Computed values

Na2ThAs2 (space group #164), +2.4% biaxial strain in the (11-20) plane by HSE06 (remark: without LO-TO splitting) → top optical phonon 190 cm⁻¹
LiCu2VSeS3 (space group #8) by PBEsol → transverse speed of sound in a polycrystal 1.959 km/s, elastic Debye temperature 234.9 K
HgYAuGa (space group #216) by PBEsol → density of states within about 0.2 eV of the Fermi level 0.387 states/eV per atom, shear modulus (Hill average) 16.55 GPa, Young's modulus (Hill average) 46.82 GPa, elastic constant C11 101.6 GPa, elastic constant C12 85.62 GPa, elastic constant C44 26.82 GPa
GeSe2 (space group #122), -3% biaxial strain in the (110) plane by PBEsol → energy relative to the unstrained cell 5.493 meV/atom, mean in-plane stress, positive in tension -1.105 GPa
ScTaO4 (space group #15), -2.4% biaxial strain in the (001) plane by r2SCAN → volume 10.7 Å³ per atom
ZnGa6SnN8 (space group P-42m), on the lattice of ZnAl6SnN8 by HSE06 → calculated band gap 2.47 eV
VSeTe (space group #156) by HSE06 → net moment 0.51 μB per atom
V4Rh (space group #87) by r2SCAN+SOC → volume 13.2 Å³ per atom
Sc3PdNi2 (space group #123) by r2SCAN+rVV10 → density of states within about 0.2 eV of the Fermi level 0.577 states/eV per atom
L12 Fe3Ga (space group Pm-3m), +3% shear strain between [001] and [110] by PBEsol → density of states within about 0.2 eV of the Fermi level 0.563 states/eV per atom, mean Fermi velocity 2.599 10⁵ m/s, spin polarisation near the Fermi level -0.76 %, largest spin moment on one atom 2.341 μB, energy relative to the unstrained cell 4.437 meV/atom, shear stress 4.070 GPa [observed: unstrained Fe3Ga (Fm-3m): ordered moment = 1.7 μB (for Fe)]
cubic VFeSb, +1.5% uniaxial strain along [001] by WC → energy relative to the unstrained cell 2.506 meV/atom, uniaxial stress, positive in tension 3.497 GPa
AsSeCl (space group #156), +3% biaxial strain in the (0001) plane, other dimensions held by r2SCAN+D3(BJ) (remark: without LO-TO splitting) → top optical phonon 262 cm⁻¹
HRhS2 (space group #31), -1% biaxial strain in the (010) plane by PET-OMAD-S+D3(BJ) (machine-learned potential) → volume 14.4 Å³ per atom
Mg2Zn2S3Te (space group #38), at 4 GPa by r2SCAN (remark: without LO-TO splitting) → top optical phonon 422 cm⁻¹
Mo2GaC (space group #187) by r2SCAN → energy of formation -0.09 eV per atom
Ti4Pt4SnSi3 (space group #121) by PBEsol → elastic constant C13 137.9 GPa, elastic constant C33 239.6 GPa, elastic constant C44 88.72 GPa, Poisson's ratio (Hill average) 0.318, longitudinal speed of sound in a polycrystal 5.316 km/s, transverse speed of sound in a polycrystal 2.747 km/s
MgSc2Hf (space group #123) by HSE06 → lowest optical phonon at the zone centre (negative if imaginary) 139.1 cm⁻¹
InGa2AlAs4 (space group #82) by r2SCAN → volume 24.1 Å³ per atom
K4SSe (space group R-3m) by PBEsol → volume 34.9 Å³ per atom
ZnHfO3 (space group #62) by OFR2 → volume 11.1 Å³ per atom
LaSc2In2Ga (space group #139) by PBEsol → bulk modulus 68 GPa
BaWF6 (space group #149) by PBEsol → elastic constant C44 19.31 GPa, Poisson's ratio (Hill average) 0.366, longitudinal speed of sound in a polycrystal 2.630 km/s, transverse speed of sound in a polycrystal 1.210 km/s, elastic Debye temperature 151.3 K
Ba3OS2 (space group #164) by MACE-MPA-0 (machine-learned potential) → energy of formation -2.17 eV per atom
CrB-type NbB, -1.6% biaxial strain in the (001) plane by PBEsol → lowest optical phonon at the zone centre (negative if imaginary) 231.8 cm⁻¹